Calculated properties

| Formula | Space group | Case | Theory | Remark | Computed energy band gap [eV] | measured |
|---|---|---|---|---|---|---|
| Ir3Pt2Al5 | P4/mmm | (001) in-plane biaxial strain of +2%, no out-of-plane cell relaxation | OFR2 | - | 0.00 | - |
| SrCuO2 | Cmcm | uniaxial strain ε = +2% along [010] | HSE | doubtful | 0.39 | SrCuO2 (Cmcm): optical gap 1.42 eV (roughly, for light polarised along the Cu–O chains, at 300 K, by optical absorption and photoreflectance, on a single crystal) |
| zircon LuVO4 | - | +1% [110] uniaxial strain, lateral dimensions fixed | HLE16 | - | 2.85 | unstrained LuVO4 (I41/amd): band gap 3.79 eV (normal-incidence reflectance maximum) |
| Zr6TiV3Ag2 | Pmm2 | - | PBEsol+DMFT | - | 0.00 | - |
| B2Al3N4P | I-4m2 | - | HSE | - | 2.15 | - |
| Rb4PtAs2 | R-3m | at 4.5 GPa | GGA-PBEsol | - | 0.00 | - |
| Fe5Co2Ni | R3m | +3.6% biaxial strain parallel to (0001) | r²SCAN | - | 0.00 | - |
| RhAgIr6 | P4/mmm | - | r²SCAN | - | 0.00 | - |
| ordered PbHgS0.5Se1.5 | P3m1 | - | HSE | - | 1.02 | - |
| Li2AgF3 | P-3m1 | - | DFT-LDA | - | 2.07 | - |
| SnGe4C7 | P3m1 | - | HSE12 | - | 0.00 | - |
| Nb4W2CoCu | R-3m | - | HSE | - | 0.00 | - |
| ordered Sn0.5Ge0.5Se0.25Te0.75 | Cmmm | - | TASK | - | 0.00 | - |
| C8H10P2 | P2_1/c | at 2 GPa | DFT-LDA | - | 3.07 | - |
| SnPb3O6 | R3 | - | DD-PBE0 | - | 3.00 | - |
| ordered Si0.5Sn0.5 | Pnnm | - | mBJ | - | 0.91 | - |
| Sr2Ni6Sn | C2/m | uniaxial strain ε = +0.5% along [100] | GGA-PBEsol | - | 0.00 | - |
| CHN5O3 | Cc | - | HSE06+D3 | - | 4.85 | - |
| IrCo2 | Fd-3m | - | HSE | - | 0.00 | - |
| ordered W0.25Mo0.75SSe0.5Te0.5 | P3m1 | P3m1 ordered phase, 0% dissimilar pairs | HSE06+D3(BJ) | - | 0.00 | - |
| ordered Ta1.5Nb0.5WAg | Pmm2 | - | r2SCAN+SOC | - | 0.00 | - |
| Fe3Se | Cmcm | - | HSE | - | 0.00 | - |
| NbTa5Mo6 | Immm | at 3 GPa | HSE12s | - | 0.00 | - |
| ordered Ta1.5Nb0.5O3 | P-1 | - | SOGGA | - | 0.45 | - |
| ordered AgCl0.5I0.25Br0.25 | I-4 | - | ωB97X | - | 6.89 | - |
| BaSr3O3 | Imm2 | (001) in-plane biaxial strain of +1%, no out-of-plane cell relaxation | PBE0 | - | 1.18 | - |
| ScAlPAs | I4_1md | - | AM05 | - | 0.00 | - |
| Ti4Ru2NiAl9 | P4mm | +3% [001] uniaxial strain, lateral dimensions fixed | HSE | - | 0.00 | - |
| SrIn2O4 | Ama2 | - | HSE | - | 2.89 | SrIn2O4 (tunnel structure, Pnma): band gap 3.6 eV |
| C13H10N4S5 | C2 | at 1 GPa | MS1 | - | 0.58 | - |
| LiClF6 | R-3 | - | HSE | - | 4.47 | - |
| ordered Cd0.5Zn0.5SnO2 | Imm2 | cell parameters taken from MgSn2ZnO4 | vdW-DF-cx | - | 0.96 | - |